DFT results

When HfSn3Zr4N2 (space group Fmmm) is calculated with rev-vdW-DF2, the density of states within about 0.2 eV of the Fermi energy is 0.714 states/eV per atom.
When ZrNi2As2 (space group I4/mmm) is calculated with TPSS, the density of states within about 0.2 eV of the Fermi energy is 0.524 states/eV per atom.
When tau-MnAl (ε_[100] = -0.5%, uniaxial) is calculated with r2SCAN+rVV10, the net spin moment is 1.34 μB/atom.
When alpha-Sn (space group Fd-3m, no. 227) (+1.2% biaxial strain parallel to (001)) is calculated with TM, the density of states within about 0.2 eV of the Fermi energy is 0.044 states/eV per atom, the elastic strain energy is 1.285 meV/atom and the mean in-plane normal stress in the tension-positive convention is 0.753 GPa.
We ran HSE12s on the Cd-Pt-Zn compound Cd₃Pt₄Zn (space group I4/mmm, no. 139) and found that its mean atomic volume is 16.4 Å3/atom.
We ran r2SCAN+D3(BJ) on Cs₃H₂F (space group Immm, no. 71) and found that its minimum optical phonon frequency ω_min at the Γ point (imaginary modes negative) is 40.58 cm-1, its relative permittivity ε_r (electronic contribution, averaged over directions) is 2.715 and its isotropically averaged refractive index n(λ → ∞) is 1.648.
When the Pd-Al compound PdAl₂ (space group Fm-3m, no. 225) (+3.6% biaxial strain parallel to (001)) is calculated with optPBE-vdW, the density of states within about 0.2 eV of the Fermi energy is 0.402 states/eV per atom, the mean carrier speed at the Fermi energy is 10.12 10⁵ m/s, the elastic strain energy is 17.17 meV/atom and the mean in-plane normal stress in the tension-positive convention is 4.205 GPa.
When TaCoRh2 (space group P4/mmm) is calculated with DFT-HSE06 (remark: without LO-TO splitting), the highest-frequency Γ mode without LO–TO splitting is 262 cm-1.
When 1T-HfSe₂ (space group P-3m1, no. 164) (-2.4% biaxial strain parallel to (0001)) is calculated with rVV10, the elastic strain energy is 12.78 meV/atom and the mean in-plane normal stress in the tension-positive convention is -3.444 GPa.
Experiment gives unstrained CoSi2 (Fm-3m) a resistivity of 15 μΩ cm (single crystal, 298 K, high residual resistivity from defects). When CaF2-type CoSi₂ (uniaxially strained by -3% along [111], zero transverse strain) is calculated with DFT-PBEsol, the e-ph resistivity at 300 K (I ∥ ab) is 8.630 uOhm cm, the 300 K lattice-scattering resistivity along c is 8.496 uOhm cm, the total EPC strength λ is 0.375 and the electronic MFP λ_e (T = 300 K) is 11.29 nm.
When Pt10CuNi (space group Imm2) is calculated with DFT (LDA), the net spin moment is 0.11 μB/atom.
When Cu₂ZnGeTe₄ (space group I-4, no. 82) ((001)-plane biaxial strain: -1.5%, cell clamped out of plane) is calculated with DFT-PBEsol (remark: without LO-TO splitting), the highest-frequency Γ mode without LO–TO splitting is 221 cm-1.
We ran MGGAC on orthorhombic CuGeO₃ (space group Pmma, no. 51) (-0.5% biaxial strain parallel to (001)) (remark: not the ground state) and found that its net spin moment is 0.20 μB/atom.
When TeSe₃O₁₂ (space group P2, no. 3) (+1.5% shear deformation between [001] and [010]) is calculated with RS-DDH+SOC, the calculated bandgap is 3.37 eV.
When beryllium cadmium mercury selenide (Be₂CdHgSe₄) (space group I-4, no. 82) is calculated with WC (remark: doubtful: it includes the strain energy of another functional's geometry), the ΔH_f is -0.58 eV per atom.
We ran DFT-PBEsol on sodium ruthenium fluoride (NaRuF₆) (space group R-3, no. 148) (remark: doubtful: it relaxed to a cell whose proportions differ from the given one's by over 8%) and found that its direction-averaged hole mass m_h (harmonic mean) is 5.650 m0, its modulus of rigidity (Hill average) is 5.76 GPa, its Young's modulus (Voigt–Reuss–Hill average) is 12.03 GPa, its second-order elastic constant C11 is 11.04 GPa, its second-order elastic constant C12 is -3.74 GPa and its second-order elastic constant C13 is 4.25 GPa.
When the V-Mo-Cr compound V₂MoCr (space group F-43m, no. 216) is calculated with vdW-DF-cx, the density of states within about 0.2 eV of the Fermi energy is 0.909 states/eV per atom and the mean carrier speed at the Fermi energy is 4.829 10⁵ m/s.
When Y4ScAl5 (space group P4/mmm) is calculated with DFT-PBEsol (remark: without LO-TO splitting), the highest-frequency Γ mode without LO–TO splitting is 268 cm-1.
We ran HSE06@PBE on Al₄AsSb₃ (space group P3m1, no. 156) and found that its calculated direct band gap is 0.882 eV.
When W₂SiC (space group Imm2, no. 44) is calculated with HISS, the calculated bandgap is 0.00 eV.
We ran DFT-r2SCAN on GaAlN2 (space group R3m) (-1% biaxial strain in the (0001) plane) and found that its minimum optical phonon frequency ω_min at the Γ point (imaginary modes negative) is 182.1 cm-1, its mean phonon thermal conductivity κ_ph at a temperature of 300 K is 169.2 W/m·K, its κ_L (⊥ c, 300 K) is 190.8 W/m·K, its κ_ph ∥ c at 300 K is 126.1 W/m·K and its average lattice thermal conductivity of the isotopically pure crystal at 300 K is 186.4 W/m·K.
We ran DFT-r2SCAN on TiVSi2C4 (space group Pm) and found that its mean atomic volume is 11.3 Å3/atom.
When cesium potassium bromide (CsKBr₂) (space group Fm-3m, no. 225) (at the lattice parameters of RbKBr₂) is calculated with DFT-r2SCAN, the average nearest-neighbor distance is 3.514 Å and the avg. NN distance at the Cs site (8 neighbors) is 3.514 Å.
We ran DFT-r2SCAN on BaSrICl3 (space group R3m) and found that its ΔH_f is -2.70 eV per atom.
When scandium germanide (ScGe₂) (space group Cmcm, no. 63) is calculated with HSE12s (remark: without LO-TO splitting), the highest-frequency Γ mode without LO–TO splitting is 282 cm-1.
When Ca2Mg4Te5S (space group C2/m) is calculated with DFT-PBEsol, the ΔH_f is -1.15 eV per atom.
When LaMo₂Si₂C (space group P4/mmm, no. 123) is calculated with DFT-HSE06, the minimum optical phonon frequency ω_min at the Γ point (imaginary modes negative) is 130.5 cm-1.
When the Li-Pt-Al compound LiPtAl₂ (space group Fm-3m, no. 225) is calculated with HISS, the calculated bandgap is 0.00 eV.
As measured, unstrained CdTe (F-43m) has a volume of 34.01 Å³/atom (diffraction). We ran Stillinger-Weber (force field) on cadmium telluride (CdTe) (ε_[110] = +4.5%, uniaxial) and found that its mean atomic volume is 34.6 Å3/atom.
When Ca2MgN2 (space group C2/m) (+0.5% biaxial strain in the (001) plane) is calculated with DFT-PBEsol, the elastic strain energy is 0.411 meV/atom and the mean in-plane normal stress in the tension-positive convention is 0.769 GPa.
We ran DFT-HSE06 on Ti2AlCu (space group P4/mmm) (on the lattice of Ti2AlAg) and found that its net spin moment is 0.50 μB/atom.
We ran AM05+U on magnesium copper oxide (MgCu₂O₃) (space group Pmmn, no. 59) (remark: doubtful: a missing or small moment may come from starting with too little spin, or none) and found that its density of states within about 0.4 eV of the Fermi energy is 0.328 states/eV per atom.